Computed values

| crystal | symmetry | system | method | remark | cell volume per atom [Å³ per atom] | observed |
|---|---|---|---|---|---|---|
| Mn2CoIn | F-43m | -1.2% biaxial strain in the (001) plane | PET-OMat-S (machine-learned potential) | - | 14.5 | - |
| In$_{2}$SiSTe$_{2}$ | P3m1 | - | HSE06 hybrid DFT | - | 26.9 | - |
| C$_{14}$H$_{10}$Br$_{2}$ | P2$_{1}$/c | - | HSE06+D3 | - | 11.5 | volume = 11.83 Å³/atom (293 K, diffraction) |
| Zn$_{4}$HgS$_{3}$Se$_{2}$ | Imm2 | (100) biaxial strain, ε = +2.4% | GGA-PBEsol | - | 22.3 | - |
| Ir$_{2}$PtGe$_{4}$ | R$\bar{3}$m | - | r²SCAN+rVV10 | - | 16.7 | - |
| C3H5N9 | P-1 | at 1.5 GPa | rVV10 | - | 9.0 | C3H5N9 (P-1) at ambient pressure: volume = 9.92 Å³/atom (150 K, diffraction) |
| PtNi$_{4}$Ti | F$\bar{4}$3m | at 10 GPa | vdW-DF3-opt2 | - | 11.5 | - |
| RuAuP | F-43m | - | r2SCAN meta-GGA | - | 15.4 | - |
| C$_{7}$H$_{4}$Cl$_{2}$O | P2$_{1}$ | at 4 GPa | r²SCAN+rVV10 | - | 10.0 | C7H4Cl2O (P21) at ambient pressure: volume = 12.56 Å³/atom (120 K, diffraction) |
| orthorhombic I | Cmce | - | r²SCAN+D3(BJ) | - | 41.5 | volume = 41.15 Å³/atom (100 K, diffraction) |
| Ga$_{2}$AlAg$_{3}$S$_{6}$ | P31c | uniaxially strained by +1.6% along [11$\bar{2}$0] | GGA-PBEsol | - | 18.3 | - |
| ZrMgF$_{6}$ | P4/mmm | (001) biaxial strain, ε = +0.8% | r²SCAN+SOC | - | 16.9 | - |
| TlAg$_{4}$Sc$_{5}$ | P4/mmm | - | HSE06 hybrid DFT | - | 20.8 | - |
| TaBiBa$_{2}$O$_{6}$ | R$\bar{3}$ | at 6 GPa | PET-OMAD-S (machine-learned potential) | - | 14.9 | - |
| Sc$_{3}$GeN | Pm$\bar{3}$m | at 12 GPa | PET-OMat-S (machine-learned potential) | - | 15.3 | - |
| CsMgF3 | Pm-3m | started as Pm-3m | DFT-LDA | - | 13.8 | - |
| half-Heusler TiNiGe | F-43m | - | HSEsol | - | 14.3 | - |
| γ-AlTi | - | uniaxially strained by +0.5% along [001] | GGA-PBEsol | - | 15.8 | - |
| NiZrSi$_{3}$ | Cmmm | at 6 GPa | MACE-MPA-0 (machine-learned potential) | - | 14.7 | - |
| GaAlZn$_{2}$Ag$_{2}$Se$_{6}$ | P1 | uniaxially strained by -1.5% along [010] | MACE-MPA-0 (machine-learned potential) | - | 24.9 | - |
| LaIn2 | P6/mmm | - | GGA-PBEsol | - | 27.0 | - |
| BaPtO3 | Cmcm | - | SCAN+rVV10 | - | 13.5 | - |
| HgCu$_{3}$Au$_{4}$ | I4/mmm | - | MACE-MPA-0 (machine-learned potential) | - | 16.3 | - |
| Ag$_{3}$LaSb$_{2}$ | P$\bar{3}$m1 | - | r2SCAN meta-GGA | - | 23.9 | - |
| C$_{2}$H$_{6}$Hg | P2$_{1}$/c | at 1 GPa | r²SCAN+D3(BJ) | - | 9.7 | - |
| Co2Pd3Ni3 | Pmmm | - | r2SCAN meta-GGA | - | 12.5 | - |
| Mg$_{14}$Si$_{5}$O$_{24}$ | Pbam | (001) biaxial strain, ε = +1% | GGA-PBEsol | - | 9.9 | unstrained Mg14Si5O24 (Pbam): volume = 9.72 Å³/atom (diffraction) |
| C$_{20}$H$_{28}$Br$_{2}$O$_{4}$ | P2$_{1}$/c | - | HSE06+D3(BJ) | doubtful: the cell isn't fully relaxed | 9.6 | volume = 9.72 Å³/atom (100 K, diffraction) |
| CuBaTe$_{2}$ | P4/nmm | (001) biaxial strain, ε = +0.5% | GGA-PBEsol | - | 29.6 | - |
| YLaO$_{3}$ | P$\bar{6}$m2 | (0001) biaxial strain, ε = -1.6% | GGA-PBEsol | - | 19.7 | - |
| Sc5Ag4Al | P4/mmm | - | HSE06 hybrid DFT | - | 20.1 | - |
| Ge$_{3}$Si$_{3}$N$_{8}$ | R3 | (0001) biaxial strain, ε = +1.5% | PET-MAD-S 1.6+D3(BJ) (machine-learned potential) | - | 10.5 | - |